DFT results

With r2SCAN+D3(BJ), we obtain for zinc-blende BP (F-43m) a calculated Eg^dir of 3.613 eV. When BP (F-43m) is measured, the smallest direct gap is 4.25 eV (film, photo- and electroreflectance).

With PBE, we obtain for a sheet of Zn4Se3Te a calculated Eg^dir of 1.579 eV.

Calculations on TaAlO4 (Cm) (on the lattice of VTaO4) with PBE+U yield a calculated Eg^dir of 3.287 eV.

Calculations on AlGaSc2S6 (R3) (-2% uniaxial strain along [0001]) with WC yield a calculated Eg^dir of 1.803 eV.

With r2SCAN, we obtain for TiGeSiO6 (P2) (-1% biaxial strain in the (001) plane) a calculated Eg^dir of 4.851 eV.

With LDA, we obtain for TiZrSr2O6 (Amm2) a calculated Eg^dir of 2.393 eV.

With GW (G0W0@PBE), we obtain for SnSiO4 (Cmmm) (+1.6% biaxial strain in the (100) plane, other dimensions held) a calculated Eg^dir of 3.192 eV.

Calculations on LuN (Fm-3m) with HSE06 yield a calculated Eg^dir of 1.623 eV. Experimentally, LuN (Fm-3m) has a smallest direct gap of 1.55 eV (optical absorption edge).